Simulation summary

cubic AuCu4Sn in F-43m
functional: PET-MAD-S 1.6 (machine-learned potential)
remark: without LO-TO splitting
maximum zone-center phonon frequency (no LO-TO splitting): 311 cm⁻¹

trigonal Au2CrO2 in P-3m1, under biaxial strain of +1% in the (0001) plane
functional: r²SCAN
remark: without LO-TO splitting
maximum zone-center phonon frequency (no LO-TO splitting): 571 cm⁻¹

Mo2IrRh in P4/mmm, +2.4% biaxial strain in the (001) plane, other dimensions held
functional: r²SCAN
remark: doubtful: differences from other cells or methods may come from unequal k-meshes, smearings or other settings; without LO-TO splitting
maximum zone-center phonon frequency (no LO-TO splitting): 177 cm⁻¹

rhombohedral PtTe in R-3m, ε_[1-100] = +1.2%, uniaxial
functional: rev-vdW-DF2
remark: without LO-TO splitting
maximum zone-center phonon frequency (no LO-TO splitting): 170 cm⁻¹
experimental value: PtTe (R-3m): highest zone-centre phonon 185.1 cm⁻¹ (film, Raman)

YZn3N3 in P63/mmc
functional: PBEsol
remark: without LO-TO splitting
maximum zone-center phonon frequency (no LO-TO splitting): 613 cm⁻¹

tetragonal Os4Al3Si in P4/mmm
functional: HSE06
remark: without LO-TO splitting
maximum zone-center phonon frequency (no LO-TO splitting): 385 cm⁻¹

tetragonal ZrTiPt2Si2 in P-4m2, biaxially strained by -4.5% in the (001) plane, cell otherwise fixed
functional: r²SCAN
remark: without LO-TO splitting
maximum zone-center phonon frequency (no LO-TO splitting): 389 cm⁻¹

PdPtH6 in R-3, +0.8% biaxial strain in the (10-10) plane
functional: r²SCAN
remark: without LO-TO splitting
maximum zone-center phonon frequency (no LO-TO splitting): 2071 cm⁻¹

D019 WCo3
functional: CHGNet 0.3.0 (machine-learned potential)
remark: without LO-TO splitting
maximum zone-center phonon frequency (no LO-TO splitting): 204 cm⁻¹

rhombohedral Al2Se3 in R-3
functional: r²SCAN
remark: without LO-TO splitting
maximum zone-center phonon frequency (no LO-TO splitting): 394 cm⁻¹

monoclinic Nb5Ti in C2/m
functional: HSE06
remark: without LO-TO splitting
maximum zone-center phonon frequency (no LO-TO splitting): 208 cm⁻¹

tetragonal MgAu2Al in P4/mmm
functional: HSE06
remark: without LO-TO splitting
maximum zone-center phonon frequency (no LO-TO splitting): 270 cm⁻¹

monoclinic Ag6AsPS8 in Pm
functional: PBEsol
remark: without LO-TO splitting
maximum zone-center phonon frequency (no LO-TO splitting): 500 cm⁻¹

tetragonal Zr4NiPd in P4/mmm
functional: EAM (force field)
remark: without LO-TO splitting
maximum zone-center phonon frequency (no LO-TO splitting): 208 cm⁻¹

tetragonal NbMoPd in P4/nmm, biaxially strained by +2% in the (001) plane, cell otherwise fixed
functional: PBEsol
remark: without LO-TO splitting
maximum zone-center phonon frequency (no LO-TO splitting): 248 cm⁻¹

orthorhombic Ir2In2B in Immm
functional: PET-MAD-S 1.6 (machine-learned potential)
remark: without LO-TO splitting
maximum zone-center phonon frequency (no LO-TO splitting): 619 cm⁻¹

cubic Hf3TiCN3 in Pm-3m
functional: PET-OMAD-S (machine-learned potential)
remark: without LO-TO splitting
maximum zone-center phonon frequency (no LO-TO splitting): 615 cm⁻¹

tetragonal AgNi2Ga in P4/mmm, using the PdNi2Ga cell parameters
functional: r²SCAN
remark: without LO-TO splitting
maximum zone-center phonon frequency (no LO-TO splitting): 266 cm⁻¹

cubic LiYNiSi in F-43m
functional: PBEsol
remark: without LO-TO splitting
maximum zone-center phonon frequency (no LO-TO splitting): 403 cm⁻¹

tetragonal In5PAs4 in I-4
functional: GFN1-xTB (tight binding)
remark: without LO-TO splitting
maximum zone-center phonon frequency (no LO-TO splitting): 326 cm⁻¹

Ba2LaTaO6 in C2/m
functional: r²SCAN
remark: without LO-TO splitting
maximum zone-center phonon frequency (no LO-TO splitting): 784 cm⁻¹

triclinic Ba2Ga2TaNbO10 in P-1, biaxially strained by +2.4% in the (001) plane, cell otherwise fixed
functional: r²SCAN
remark: without LO-TO splitting
maximum zone-center phonon frequency (no LO-TO splitting): 860 cm⁻¹

orthorhombic La2Pt2Al in Immm, using the La2Ni2Al cell parameters
functional: MACE-MPA-0 (machine-learned potential)
remark: without LO-TO splitting
maximum zone-center phonon frequency (no LO-TO splitting): 322 cm⁻¹

tetragonal ZnTl2SiP4 in I-42m
functional: HSE06
remark: without LO-TO splitting
maximum zone-center phonon frequency (no LO-TO splitting): 454 cm⁻¹